compound & symmetry & case & experiment & theory & remark & top zone-centre optical mode [cm-1] \\
\hline
ordered KNaS0.5Se0.5 & P4mm & - & - & PBEsol & without LO-TO splitting & 229 \\
Ga4CdSb4Te & R3m & - & - & r²SCAN & without LO-TO splitting & 221 \\
ordered Al0.75Ga0.25O & P1 & uniaxial [001] strain of -2.4% & - & r²SCAN & without LO-TO splitting & 772 \\
ordered BaHf0.5Ti0.5RhSb2 & C222 & - & - & PET-OMAD-S (machine-learned potential) & without LO-TO splitting & 279 \\
Co2ZrP2 & P-3m1 & uniaxial [11-20] strain of +2% & - & HSE06 & without LO-TO splitting & 425 \\
L12 Pt3Fe & Pm-3m & uniaxial [110] strain of -1.5% & - & PBEsol & not the ground state; without LO-TO splitting & 202 \\
InNiRh2B & P4/mmm & - & - & MACE-MPA-0 (machine-learned potential) & without LO-TO splitting & 518 \\
ordered Cd0.4Zn0.6S0.4Te0.6 & R3m & - & - & r²SCAN & without LO-TO splitting & 312 \\
ω-Zr & P6/mmm & - & - & r²SCAN & without LO-TO splitting & 157 \\
Tl3H2F & I4/mmm & - & - & r²SCAN & doubtful; without LO-TO splitting & 830 \\
GaMgNiRu & F-43m & - & - & PBEsol & without LO-TO splitting & 338 \\
NbHgI4 & C2/m & - & - & rVV10 & without LO-TO splitting & 191 \\
Zr4SiC2S & P-6m2 & - & - & PET-OMat-S (machine-learned potential) & without LO-TO splitting & 552 \\
TaAu & P4/nmm & +2.4% uniaxial strain along [100] & - & HSE06 & without LO-TO splitting & 183 \\
BiKRbCs & F-43m & - & - & PET-MAD-S 1.6+D3(BJ) (machine-learned potential) & without LO-TO splitting & 104 \\
MgCu4In & F-43m & - & - & PBEsol & without LO-TO splitting & 314 \\
Mg5CaAs4 & P-3m1 & (10-10) plane strained biaxially by -4.5%, remaining dimensions unchanged & - & MACE-MPA-0 (machine-learned potential) & without LO-TO splitting & 302 \\
beryllium sulphide & P-3m1 & (0001) biaxial strain, ε = -1% & - & PBEsol+D3(BJ) & without LO-TO splitting & 630 \\
In6P2As3Sb & Pmm2 & - & - & PET-OMAD-S+D3(BJ) (machine-learned potential) & without LO-TO splitting & 328 \\
BaTiTa2O8 & P-3m1 & on the lattice of BaTiV2O8 & - & PBEsol & without LO-TO splitting & 1059 \\
BiCd2ScO6 & R3 & - & - & r²SCAN+D3(BJ)-ATM & without LO-TO splitting & 661 \\
ZnNi2Sc3 & P4/mmm & - & - & PBEsol & without LO-TO splitting & 271 \\
magnesium orthogermanate & Fd-3m & uniaxial [001] strain of +3.6% & unstrained Mg2GeO4 (Fd-3m): highest zone-centre phonon 777 cm⁻¹ (powder, Raman) & r²SCAN & without LO-TO splitting & 754 \\
ordered Mg0.4Cd0.6Se0.4Te0.6 & Imm2 & - & - & SevenNet-l3i5 (machine-learned potential) & without LO-TO splitting & 253 \\